First-principles data

In6S2Se3Te (space group P3m1, No. 156)
functional: rVV10
E_f: -0.48 eV atom⁻¹

Al6NbTi (space group C2/m, No. 12)
functional: r²SCAN
E_f: -0.46 eV atom⁻¹

NbRhP (space group Pnma)
functional: HSE
E_f: -1.13 eV atom⁻¹

ε-Ti2N (space group P42/mnm)
functional: BEEF-vdW
remark: doubtful: it includes the strain energy of another functional's geometry
E_f: -1.26 eV atom⁻¹
experiment: formation enthalpy = -397.4 kJ/mol (handbook value quoted as experimental)

AgAu5In2 (space group C2, No. 5)
functional: r²SCAN
E_f: -0.13 eV atom⁻¹

Al4AsGaP4 (space group Imm2, No. 44)
functional: PET-OMat-S (machine-learned potential)
E_f: -0.56 eV atom⁻¹

AlInN4Sc2 (space group Pm, No. 6)
functional: GAM
E_f: -0.55 eV atom⁻¹

Rh4PdAl5 (space group P4/mmm)
functional: SG4
remark: doubtful: it includes the strain energy of another functional's geometry
E_f: -1.03 eV atom⁻¹

H4ISb (space group P4/nmm, No. 129)
functional: RPA@r2SCAN
E_f: 0.15 eV atom⁻¹

MgO2Sr (space group P3_121, No. 152)
functional: LAK
E_f: -2.92 eV atom⁻¹

Au3InSbBi (space group P21/m)
functional: AM05
remark: doubtful: it includes the strain energy of another functional's geometry
E_f: -0.01 eV atom⁻¹

Al2As7Ga6Sb (space group Cm, No. 8)
functional: AM05
remark: doubtful: it includes the strain energy of another functional's geometry
E_f: -0.30 eV atom⁻¹

Cd2HgS5Zn2 (space group Cm, No. 8)
functional: DFT-LDA
remark: doubtful: it includes the strain energy of another functional's geometry
E_f: -0.67 eV atom⁻¹

Ca2LaO6Ta (space group C2/m, No. 12)
functional: r²SCAN
E_f: -3.34 eV atom⁻¹

Pt3Rh (space group I4/mmm, No. 139)
functional: HSE
remark: doubtful: it includes the strain energy of another functional's geometry
E_f: -0.01 eV atom⁻¹

S4SnZn3 (space group P-43m, No. 215)
functional: r2SCAN+rVV10
remark: doubtful: it includes the strain energy of another functional's geometry
E_f: -0.68 eV atom⁻¹

PtRh (space group R-3m, No. 166)
functional: rMS-RPBEl
remark: doubtful: it includes the strain energy of another functional's geometry
E_f: -0.01 eV atom⁻¹

Cd2IP3 (space group C2/c, No. 15)
functional: r²SCAN
E_f: -0.37 eV atom⁻¹

ScCoP (space group Pnma)
functional: vdW-DF-cx
remark: doubtful: it includes the strain energy of another functional's geometry
E_f: -1.23 eV atom⁻¹

Hf2Ir3Mg (space group P4/mmm, No. 123)
functional: MACE-MPA-0 (machine-learned potential)
remark: doubtful: it relaxed to a cell whose proportions differ from the given one's by over 8%
E_f: -0.86 eV atom⁻¹

Co2FePt (space group P4/mmm, No. 123)
functional: r²SCAN
remark: doubtful: it includes the strain energy of another functional's geometry
E_f: -0.16 eV atom⁻¹

AsGaIn3PSb2 (space group Amm2, No. 38)
functional: GGA-PBEsol
E_f: -0.09 eV atom⁻¹

MgGeO3 (space group P21/m), sheet, 1 layer
functional: r2SCAN+D3(BJ)
E_f: -2.32 eV atom⁻¹

O3SrZr (space group C2/c, No. 15)
functional: MS-B86bl
remark: doubtful: it includes the strain energy of another functional's geometry
E_f: -3.13 eV atom⁻¹
experiment: O3SrZr (Pnma): formation enthalpy = -422.6 kcal/mol (298 K)